RhNaS2 (#166) by DFT (PBEsol) -> elastic tensor component C13 44.60 GPa, elastic tensor component C33 79.11 GPa, elastic tensor component C44 29.13 GPa, Poisson's ratio (Voigt–Reuss–Hill average) 0.286, polycrystalline P-wave velocity 5.152 km/s, aggregate shear-wave velocity V_S 2.821 km/s
ZnCdGeO4 (#74) by revM11 -> calculated bandgap 8.0 eV
BiAgBaSe3 (#11) by MS2 (remark: doubtful: it includes the strain energy of another functional's geometry) -> formation energy per atom -0.9 eV per atom
CdAgLaSb2 (#156) by DFT (PBEsol) -> volume 27 Å³/atom
Sc3S2 (#166), +4.5% shear strain between [11-20] and [0001] by DFT (r2SCAN) (remark: without LO-TO splitting) -> maximum zone-center phonon frequency (no LO-TO splitting) 351 cm-1
IGZO (InGaZnO4) (#160) by LDA (VWN) -> calculated bandgap 1.2 eV [measured: InGaZnO4 (R-3m): band gap 3.27 eV (powder, optical gap)]
ordered Ge2.5Si0.5N4 (#216), -0.75% biaxial strain in the (111) plane by DFT (r2SCAN) (remark: without LO-TO splitting) -> maximum zone-center phonon frequency (no LO-TO splitting) 901 cm-1
ScAlN2 (P-4m2), +1% biaxial strain in the (001) plane by hybrid DFT (HSE06) -> calculated smallest valence-to-conduction band gap at the same k-point 4.153 eV
potassium phosphide (K3P) (#194), +2.4% biaxial strain in the (0001) plane by DFT (r2SCAN) -> lattice strain perpendicular to the (0001) planes -0.625 %
In2S3 (R-3c), +3% shear strain between [0001] and [1-100] by hybrid DFT (HSE06) -> calculated bandgap 1.4 eV [measured: unstrained In2S3 (beta, tetragonal, I41/amd): band gap 2.0 eV (single crystal, optical absorption)]
10H-SiC (P3m1), +1% biaxial strain in the (10-10) plane by HSE06+BSE -> refractive index n at 589 nm with electron-hole interaction 2.655 [measured: unstrained SiC (phase not stated): refractive index 2.65 (visible)]
GaAlBSb3 (Cm) by hybrid DFT (HSE06) -> volume 25 Å³/atom
PdSrP (#194) by DFT (PBEsol) -> lowest optical-branch frequency at the BZ center (negative for an imaginary mode) 74.48 cm-1, basal-plane resistivity due to electron-phonon scattering at 300 K 20.02 μΩ cm, electron-phonon interaction constant lambda 0.514, mean free path l_e of conduction electrons at 300 K 5.742 nm
InRuZr2 (#123) by hybrid DFT (HSE06) -> volume 20 Å³/atom
SbCu (#194) by TM -> calculated bandgap 0.0 eV
Ca2SrSSe2 (#71), -2.4% biaxial strain in the (001) plane by hybrid DFT (HSE06) -> calculated bandgap 2.8 eV
AlPd2Mg2 (#71) by DFT (PBEsol) -> DOS within ~0.2 eV of E_F 0.373 states/eV per atom
AlZr2Ti (P4/mmm) by hybrid DFT (HSE06) -> DOS within ~0.2 eV of E_F 0.883 states/eV per atom, Fermi velocity averaged over the Fermi surface 3.761 10⁵ m/s
SrHN (Cmcm) by DFT (PBEsol) -> lattice parameter a 5.150 angstrom, b-axis lattice constant 6.290 angstrom, c-axis length 5.420 angstrom, density ρ 3.882 g/cm³, average nearest-neighbour interatomic distance 1.505 angstrom
CaSn2Pb2S5 (Imm2) by r2SCAN+rVV10 -> reciprocal of the direction-averaged inverse hole effective mass 0.210 mₑ
Ti2WHfC4 (#160) by DFT (PBEsol) -> bulk modulus B 290 GPa
ZnK2Cs2Sb2 (#166) by DFT (r2SCAN) -> lowest optical-branch frequency at the BZ center (negative for an imaginary mode) 26.90 cm-1
Mg2La3In (P4/mmm) by DFT (r2SCAN) -> lattice parameter a 3.967 angstrom, c-axis length 12.00 angstrom, density ρ 5.102 g/cm³, average nearest-neighbour interatomic distance 3.423 angstrom
LiBaSF (P4/nmm) by hybrid DFT (HSE06) -> calculated bandgap 4.6 eV